Li6Zn3(BO3)4 (P-1): theory against experiment

Volume. Calculations give 9.95 Å³/atom with DFT (r2SCAN). Experiment gives 10.04 Å³/atom (296 K, diffraction).